We ran PBEsol on Nb$_{4}$B$_{2}$SnAs (11$\bar{2}$0) (space group P$\bar{6}$m2, hexagonal) (8.3 Å slab) and found that its workfunction is 3.99 eV.

When La$_{\mathrm{Y}}$ in YHfCo$_{4}$ (space group F$\bar{4}$3m, cubic) (1 out of 4) is calculated with PBEsol (remark: doubtful: two programs disagree under PBEsol), the energy of substitution is 0.96 eV.

We ran PBEsol on RuCo$_{4}$Al$_{5}$ (space group Cmmm, orthorhombic) and found that its near-Fermi-level density of states (DOS, window half-width ≈ 0.4 eV) is 0.408 states/eV per atom.

We ran HSE06 on Y$_{2}$ScN$_{3}$ (010) (space group Immm, orthorhombic) (4.8 Å slab) and found that its surface energy is 1.02 J m⁻².

When CaAlAsO (space group P6$_{3}$mc, hexagonal) is calculated with r²SCAN+D3(BJ), the computed bandgap energy is 2.53 eV.

When La$_{3}$RhAl$_{3}$Ge$_{2}$ (10$\bar{1}$0) (space group P$\bar{6}$2m, hexagonal) (18.7 Å slab) is calculated with HSE06, the near-Fermi-level density of states (DOS, window half-width ≈ 0.2 eV) is 0.353 states/eV per atom.

We ran PBEsol+U+SOC on Rh$_{\mathrm{Ca}}$ in calcium orthostannate (space group Pbam, orthorhombic) (1 out of 8) and found that its net magnetic moment of the simulation cell (spin only) is 2.953 μ_B, its maximum site-projected spin moment is 2.138 μ_B and its maximum magnitude of the site-projected orbital moment is 0.253 μ_B.

When yttrium tetraboride (101) (space group P4/mbm, tetragonal) (3.5 Å slab) is calculated with HSE12s (remark: doubtful: it includes the strain energy of another functional's geometry), the surface energy is 2.49 J m⁻².

When the (010) surface of SnSeTe (space group Pnma) (8.1 Å film) is calculated with PBEsol, the surface energy is 0.26 J m⁻².

We ran DD-PBE0 on Sr$_{2}$WO$_{5}$ (space group C2, monoclinic) and found that its computed bandgap energy is 6.32 eV. As measured, Sr2WO5 (Pna21) has a band gap of 4.0 eV (powder, UV-vis diffuse reflectance).

We ran r2SCAN on Sn$_{\mathrm{Ge}}$ in Sr$_{2}$Cu$_{3}$Ga$_{4}$Ge (space group P$\bar{4}$m2, tetragonal) (1 out of 4) and found that its cell parameter a is 4.250 Å, its lattice parameter c is 10.70 Å, its avg. dopant–NN distance (4 neighbors) is 2.709 Å and its relative change in volume per atom is 1.080 %.

We ran PBEsol+DMFT on VSiSb (space group P4/nmm, tetragonal) and found that its maximum PM-phase persistent d-shell moment is 0.125 μ_B and its highest instantaneous on-site magnetic moment of the d electrons is 1.834 μ_B.

When MgZrPdZn (space group F$\bar{4}$3m, cubic) is calculated with vdW-DF-cx (remark: doubtful: it includes the strain energy of another functional's geometry), the formation energy from the elements is -0.49 eV/atom.

We ran rev-vdW-DF2 on a sheet of Zn$_{2}$In$_{2}$S$_{5}$ (space group R3m, rhombohedral) (layer count 1) and found that its cleavage energy E$_{cl}$ is 0.75 J m⁻².

We ran PBEsol on La$_{4}$PdNi (101) (space group P4/mcc, tetragonal) (7.1 Å slab) and found that its surface energy is 0.89 J m⁻².

We ran r2SCAN on YbGa (110) (space group Pm$\bar{3}$m, cubic) (5.0 Å slab) and found that its workfunction is 3.02 eV.